Calculated properties

rhombohedral AlInO3(11-20) surface (R3m, rhombohedral), 8.1 Å thick film | DFT (PBEsol) | VBM depth below vacuum: 6.57 eV
SrCaSi (Pnma), (001) surface, 9.0 Å film | DFT (PBEsol) | E_vac − E_CBM: 2.23 eV
Mg2SnSiN4 (I-4), (100) surface, 11.8 Å film | DFT (PBEsol) | VBM depth below vacuum: 5.27 eV
orthorhombic Ga8ZnPt (C222, orthorhombic) | PET-MAD-S 1.6 (machine-learned potential) | heat of formation: -0.13 eV/atom
Cd5HgS3Se3 (Pm) | DFT (PBE) | mass density: 5.401 g/cm3 | mean NN distance: 2.602 Å | unit-cell edge length a: 7.442 Å | lattice constant b: 4.301 Å | c: 10.52 Å | lattice angle β of the conventional cell: 90.10 °
cubic nickel oxide(001) surface (Fm-3m, cubic), 6.1 Å thick film | DFT (PBEsol) (remark: not the ground state) | surface formation energy: 0.66 J/m^2
rhombohedral Al5PAs4(11-20) surface (R3m, rhombohedral), 8.0 Å thick film | DFT (PBE) | calculated energy band gap: 1.20 eV
Zn7S4Se2Te (R3m), Ga substituting for Zn (site 5 of 7), 1 in 21 | r2SCAN+D4 | energy of substitution: 1.80 eV
rhombohedral Si2CGe (R3m, rhombohedral), neutral F_i, 28 atoms/cell | DFT-LDA | greatest distance moved by any host atom: 1.317 Å
Ni3IrGe2Si2 (I4mm) | DFT (PBE) | mean atomic volume: 13.1 Å³/atom
tetragonal titanium aluminide(100) surface (P4/nmm, tetragonal), 7.0 Å thick film | PET-OMat-S (machine-learned potential) | surface formation energy: 1.56 J/m^2
tetragonal protactinium diantimonide(100) surface (P4/nmm, tetragonal), 10.7 Å thick film | DFT (PBEsol) | E_vac − EF: 4.09 eV
orthorhombic AlScN2 (Pna21, orthorhombic), neutral V_Al, 32 atoms/cell | r2SCAN meta-GGA | net magnetic moment of the simulation cell (spin only): 3 Bohr magnetons | maximum spin magnetic moment on a single atom: 0.512 Bohr magnetons
ruthenium | DFT (PBE) | mean atomic volume: 13.8 Å³/atom; vs experiment: volume 13.57 Å³/atom (diffraction)
rhombohedral Ge2TeSe(11-20) surface (R3m, rhombohedral), 10.1 Å thick film | DFT (PBE) (remark: doubtful: it includes the strain energy of another functional's geometry) | surface formation energy: 0.29 J/m^2
cubic perovskite MoBaO3, neutral V_Mo, 40-atom supercell, elemental reference states | r2SCAN meta-GGA (remark: doubtful: the cell's symmetry or starting geometry may have kept it from a lower structure) | formation energy E_f: 2.02 eV
CaZn2Sb2 (P-3m1), (11-20) surface, 6.6 Å film | MACE-MPA-0 (machine-learned potential) | surface formation energy: 0.49 J/m^2
trigonal Mo2S3Se (P3m1, trigonal), neutral S_i, 24-atom supercell, elemental reference states | PBE+D3(BJ) (remark: doubtful: the cells may differ in a second way, such as a distortion that only some of them made, so their differences needn't come from the stated change) | formation energy E_f: 2.62 eV
trigonal Ti3CN2 (P-3m1, trigonal) | optB88-vdW | DOS near EF (about ±0.2 eV): 0.394 states/eV per atom
orthorhombic SnPbS2(010) surface (Amm2, orthorhombic), 4.1 Å thick film | r2SCAN meta-GGA | surface formation energy: 0.21 J/m^2
triclinic Al3Ga3As5Sb (P1, triclinic), neutral V_As (site 2 of 5), 24 atoms/cell | r2SCAN meta-GGA | average nearest-neighbor outward relaxation at the defect site: -0.074 Å | greatest distance moved by any host atom: 0.558 Å
hexagonal PbTl3(0001) surface (P63/mmc, hexagonal), 5.6 Å thick film | DFT-LDA | surface formation energy: 0.44 J/m^2
tetragonal WSiO4 (I-4m2, tetragonal) | DFT-LDA | calculated largest gap near EF: 2.223 eV | calculated energy of the lowest unoccupied state relative to the highest occupied state: 0.625 eV
W (Im-3m), (111) surface, 7.3 Å film | DFT (PBE) | DOS near EF (about ±0.2 eV): 0.869 states/eV per atom